cubic ZrNb (#221) by r²SCAN => calculated band gap E_g 0.0 eV
orthorhombic SrLa3Ga5Si (#38) by r²SCAN => calculated band gap E_g 0.0 eV
tetragonal Cu2WTe4 (#121) by HSE => calculated band gap E_g 1.1 eV
hexagonal plumbous iodide (PbI2) (#194) by r2SCAN+rVV10 => calculated band gap E_g 2.2 eV; vs measured: PbI2 (P-3m1): band gap = 2.32 eV (298 K, direct)
monoclinic dipotassium hexaiodoplatinate (K2PtI6) (#14) by HSE => calculated band gap E_g 1.6 eV; vs measured: K2PtI6 (P4/mnc): optical gap = 1.36 eV (powder)
Nd2O2(CN2) (P63/mmc) by r²SCAN (remark: 4f levels left out) => calculated band gap E_g 4.1 eV
KNdTe4 (P4/nbm) by r2SCAN+rVV10 (remark: 4f levels left out) => calculated band gap E_g 0.4 eV
NdNiCuSi2 (I-4m2) by r²SCAN (remark: 4f levels left out) => calculated band gap E_g 0.0 eV
hexagonal gallium monophosphide by r2SCAN+rVV10 => calculated band gap E_g 1.7 eV; vs measured: GaP (P63mc): band gap = 2.19 eV (nanostructure, film, 10 K, photoluminescence excitation)
rhombohedral LaHCl (#166) by vdW-DF-cx => calculated band gap E_g 0.0 eV
FeB-type YCu (Pnma) by r²SCAN => calculated band gap E_g 0.0 eV; vs measured: YCu (B2 (CsCl type), Pm-3m): band gap = 0 eV (a metal, no gap)
tetragonal YRhSi3 (#107) by r²SCAN => calculated band gap E_g 0.0 eV
trirutile-type Al2TeO6 by HSE => calculated band gap E_g 4.3 eV
tetragonal Li3Mg2SbTe2 (#119) by HSE => calculated band gap E_g 2.6 eV
rhombohedral rubidium iodate (RbIO3) (#160) by HSE => calculated band gap E_g 4.0 eV; vs measured: band gap = 4.0 eV (powder)
CsBaGaTe3 (Cmcm) by HSE => calculated band gap E_g 1.3 eV
rock salt lanthanum monoselenide (#225) by GGA-PBE => calculated band gap E_g 0.0 eV; vs measured: band gap = 0 eV (NaCl type, a metal, no gap)
tetragonal lanthanum sulfoiodide (LaSI) (#129) by DD-r2SCANH with spin-orbit coupling => calculated band gap E_g 3.7 eV
rhombohedral cadmium hexafluorozirconate (CdZrF6) (#148) by r²SCAN => calculated band gap E_g 6.7 eV
NaSiBO4 (I-4) by GGA-PBEsol => calculated band gap E_g 5.9 eV
trigonal Nd2TeS2 (#164) by HSE (remark: 4f levels left out) => calculated band gap E_g 2.4 eV
cubic zirconium oxide sulfide by HSE => calculated band gap E_g 3.5 eV
orthorhombic Li2BaI4 (#62) by HSE => calculated band gap E_g 3.9 eV
tetragonal Hf4N5 (#87) by r²SCAN => calculated band gap E_g 0.0 eV